{"compound": "C₁₄H₂₄Si₂", "space_group": "#12", "system": "at 0.5 gigapascals", "method": "AK13", "remark": "doubtful", "hole mass (harmonic mean over directions) [m_e]": 5.071}
{"compound": "ordered Cd₀.₅Zn₀.₅Se₀.₇₅Te₀.₂₅", "space_group": "#5", "method": "PET-MAD-S 1.6 (machine-learned potential)", "bulk modulus [GPa]": 50}
{"compound": "CeAu4ZnGa", "space_group": "P42/mmc", "method": "PBEsol", "magnetic moment [μB/atom]": 0.07}
{"compound": "Pd6Au5In", "space_group": "P2/m", "method": "PBEsol", "remark": "without LO-TO splitting", "highest zone-center phonon [cm-1]": 195}
{"compound": "tetramanganese nitride (Mn₄N)", "space_group": "#221", "method": "LDA", "magnetic moment [μB/atom]": 0.33, "experiment": "saturation moment per atom = 0.194 μB"}
{"compound": "BaSi2", "space_group": "P6/mmm", "method": "PET-OMat-S (machine-learned potential)", "formation energy [eV/atom]": -0.33, "experiment": "BaSi2 (Pnma): formation enthalpy = -140 kJ/mol (powder, Knudsen effusion vapour pressures)"}
{"compound": "AlCu₃S₄", "space_group": "#121", "method": "HSE03", "calculated band gap [eV]": 0.00}
{"compound": "Sn₃S₄Te₂", "space_group": "#156", "system": "constrained to the Mo₃S₄Te₂ lattice", "method": "r2SCAN+D3(BJ)", "mean distance to the nearest neighbour [Å]": 2.723, "mean distance from the Sn site to its 6 nearest neighbours [Å]": 2.735}
{"compound": "molybdenum diarsenide (MoAs₂)", "space_group": "#12", "system": "(010) in-plane biaxial strain of +1%", "method": "PET-MAD-S 1.6 (machine-learned potential)", "volume [Å³/atom]": 17.4, "experiment": "unstrained MoAs2 (C2): volume = 16.77 Å³/atom (diffraction)"}
{"compound": "Co₃Hf₂Si", "space_group": "#194", "method": "r²SCAN", "density [g/cm³]": 11.65, "mean distance to the nearest neighbour [Å]": 2.492, "lattice constant a [Å]": 4.961, "lattice constant c [Å]": 7.517, "mean distance from the Hf site to its 16 nearest neighbours [Å]": 2.870}
{"compound": "ordered Hf₀.₅Ti₀.₅O₂", "space_group": "#6", "method": "HSEsol", "bulk modulus [GPa]": 260, "experiment": "Hf0.5Ti0.5O2 (columbite-type (alpha-PbO2), disordered cations, Pbcn): bulk modulus = 147 GPa (ceramic, 300 K, high-pressure x-ray diffraction)"}
{"compound": "ordered Mg₀.₂₅Hg₀.₇₅S₀.₆₂₅Se₀.₃₇₅", "space_group": "#156", "system": "(112̄0) in-plane biaxial strain of +2.4%", "method": "HSE06", "calculated smallest direct gap [eV]": 0.242}
{"compound": "Zr2CoPdSi2", "space_group": "C2/m", "method": "PBEsol", "remark": "without LO-TO splitting", "highest zone-center phonon [cm-1]": 405}
{"compound": "Al₂Ba₂O₅", "space_group": "#123", "method": "WC", "volume [Å³/atom]": 13.3}
{"compound": "TiMo3SSe7", "space_group": "Cm", "system": "at 1 GPa", "method": "LDA", "density of states within about 0.4 eV of the Fermi level [states/eV per atom]": 0.365}
{"compound": "PdCo₂Si₂", "space_group": "#156", "method": "BEEF-vdW", "remark": "doubtful: it includes the strain energy of another functional's geometry", "formation energy [eV/atom]": -0.06}
{"compound": "Al₆NiTi", "space_group": "#5", "system": "uniaxial strain ε = -1.6% along [100]", "method": "r²SCAN", "density of states within about 0.4 eV of the Fermi level [states/eV per atom]": 0.376, "energy relative to the unstrained cell [meV/atom]": 2.043, "uniaxial stress, positive in tension [GPa]": -2.841}
{"compound": "Mo₄W₃", "space_group": "#42", "system": "at 4 gigapascals", "method": "r²SCAN", "density of states within about 0.2 eV of the Fermi level [states/eV per atom]": 0.519}
{"compound": "AlW₂TiC₂", "space_group": "#194", "method": "SevenNet-l3i5 (machine-learned potential)", "formation energy [eV/atom]": -0.35}
{"compound": "Ru₄NbGe₃", "space_group": "#47", "method": "r²SCAN", "volume [Å³/atom]": 14.2}
{"compound": "Nb6Ni7", "space_group": "R-3m", "method": "HSE03", "calculated band gap [eV]": 0.00}
{"compound": "Ti₅Ta₃", "space_group": "#155", "method": "PBEsol+DMFT", "largest lasting moment of a d shell in the paramagnet [μB]": 0.193, "largest instantaneous moment of a d shell [μB]": 1.648, "mass enhancement of the quasiparticles": 1.138}
{"compound": "ordered AlSb₀.₈As₀.₂", "space_group": "#166", "method": "rVV10", "density of states within about 0.2 eV of the Fermi level [states/eV per atom]": 0.472}
{"compound": "Pd₅Co₃", "space_group": "#123", "system": "(001) in-plane biaxial strain of -3%", "method": "PBEsol", "remark": "doubtful", "energy relative to the unstrained cell [meV/atom]": 21.66}